DFT results

Calculations on ordered Hg0.5Zn0.5Se (space group P63mc, no. 186) with GGA-PBEsol yield a volume of 25.4 Å³/atom. With PET-OMat-S (machine-learned potential), we obtain for Au2AlPbO4 (space group P-6m2, no. 187) ((0001) biaxial strain, ε = +3%) an energy relative to the unstrained cell of 9.954 meV/atom and a mean in-plane stress, positive in tension of 3.540 GPa. Calculations on CaCdI4 (space group C2/m) with PBEsol+D3 yield a mean electron effective mass of 0.51 m_e. Calculations on ordered ScIn0.5Ga0.5O3 (space group Cm, no. 8) with DFT-LDA yield a volume of 11.5 Å³/atom. With AM05, we obtain for MgAgCu (space group Imma) a density of states within about 0.2 eV of the Fermi level of 0.390 states/eV per atom. Calculations on a two-dimensional crystal of molybdenum(IV) telluride with GGA-PBE yield a mean in-plane Young's modulus of the sheet of 76.49 N/m. With DFT-LDA, we obtain for SnGeSe2 (space group Pmc21) (+1.5% biaxial strain in the (001) plane) a mean electron effective mass of 0.25 m_e. With GGA-PBEsol, we obtain for gamma′-Fe4C a volume of 10.4 Å³/atom. With r²SCAN, we obtain for Cs2PbF6 (space group Fm-3m, no. 225) a mean electron effective mass of 1.16 m_e. With GGA-PBEsol, we obtain for Li4TaBiNb2O12 (space group R3) (+3% uniaxial strain along [0001]) a mean transverse strain of -0.811 %. Calculations on Ta2CS (space group R-3m, no. 166) ((10-10) biaxial strain, ε = -1.2%) with GGA-PBEsol yield a lowest optical phonon at the zone centre (negative if imaginary) of 158.2 cm⁻¹. With PBE+D3(BJ), we obtain for ordered W0.5Mo0.5S2 (space group Cm, no. 8) ((100) biaxial strain, ε = -3.6%) a hole mass (harmonic mean over directions) of 0.889 m_e, an energy relative to the unstrained cell of 44.61 meV/atom and a mean in-plane stress, positive in tension of -11.97 GPa. Measurements on TiO2 (P42/mnm) find a volume of 10.40 Å³/atom (diffraction). Calculations on TiO2 (space group P6222) with PET-MAD-S 1.6+D3(BJ) (machine-learned potential) yield a volume of 19.6 Å³/atom. Calculations on WTi3 (space group R-3m, no. 166) with GGA-PBEsol yield a volume of 15.9 Å³/atom. Calculations on 4H-germanium (initial space group P63/mmc) with DFT-LDA (remark: doubtful: the gap is so narrow that the bands may be crossed or inverted) yield a computed band gap of 0.10 eV. With GGA-PBE, we obtain for ordered Ga0.5Al0.5P0.75As0.25 (space group Amm2, no. 38) a lattice constant a of 3.935 Å, a lattice constant b of 7.872 Å, a lattice constant c of 11.12 Å, a density of 3.483 g/cm³ and a mean distance to the nearest neighbour of 2.395 Å.